First-principles data

PBEsol gives Er3 Sb2 Te1 (P-3m1) a net magnetization of 1.29 μB per atom.
PBEsol predicts that Co1 Ir2 (P-3m1) has a net magnetization of 0.52 μB per atom.
optB86b-vdW gives Fe1 Sb1 V1 (P63/mmc) (uniaxial strain ∥ [1-100]: +1.5%) (remark: doubtful) a net magnetization of 0.12 μB per atom.
WC gives Ge1 Mn2 (P63/mmc) (-1% biaxial strain parallel to (0001)) a net magnetization of 1.72 μB per atom.
HSE06 gives Co3 Ga3 Hf2 Ni3 Zr1 (Imm2) a net magnetization of 0.50 μB per atom.
PBEsol predicts that Mn4Ni4BiSb3 (P-43m) has a net magnetization of 1.33 μB per atom.
r2SCAN predicts that Co1 In1 Mn2 (F-43m) (-0.5% biaxial strain parallel to (111)) (remark: not the ground state) has a net magnetization of 2.09 μB per atom. Measurements on unstrained Co1 In1 Mn2 (F-43m) find a saturation moment per atom of 0.475 μB (polycrystal, 5 K, SQUID).
PBEsol predicts that CoNbO3 (R-3) has a net magnetization of 0.00 μB per atom.
PBEsol predicts that MgMnPt2 (Pmmm) (+2.25% uniaxial strain along [110], other dimensions held) has a net magnetization of 0.00 μB per atom.
optB88-vdW gives Co1 Ni1 S2 (P-4m2) (uniaxial strain ∥ [100]: +1%) a net magnetization of 0.00 μB per atom.
PBEsol+SOC predicts that YCo3B2 (P6/mmm) (on the lattice of ScCo3B2) (remark: doubtful) has a net magnetization of 0.00 μB per atom.
LDA predicts that MnGaAl2 (I4/mmm) has a net magnetization of 0.46 μB per atom.